Simulation summary

rubidium copper tantalum sulfide RbCu2TaS4 [Pbcm, orthorhombic]; r2SCAN meta-GGA; volume: 24 Å³/atom
Al1 Li1 O6 Si2 [P43, tetragonal]; r2SCAN meta-GGA; volume: 13 Å³/atom [measured: Al1 Li1 O6 Si2 (C2/c): volume 9.71 Å³/atom (54 K, diffraction)]
intermetallic HfBi2 [I4/mcm, tetragonal]; r2SCAN meta-GGA; volume: 26 Å³/atom
rhombohedral bismuth(III) iodide; r2SCAN+rVV10; volume: 43 Å³/atom [measured: volume 42.23 Å³/atom (diffraction)]
SbAsO3 [Pnma], no spin; r2SCAN+rVV10; volume: 18 Å³/atom [measured: SbAsO3 (P21/c): volume 16.33 Å³/atom (diffraction)]
SrPt2Ge2 [P4/nmm]; r2SCAN+rVV10; volume: 19 Å³/atom
Na2W2O7 [Cmc21]; r2SCAN+rVV10; volume: 12 Å³/atom [measured: Na2W2O7 (Cmce): volume 14.36 Å³/atom (diffraction)]
cesium tetraiodogallate [I222, orthorhombic]; r2SCAN+rVV10; volume: 48 Å³/atom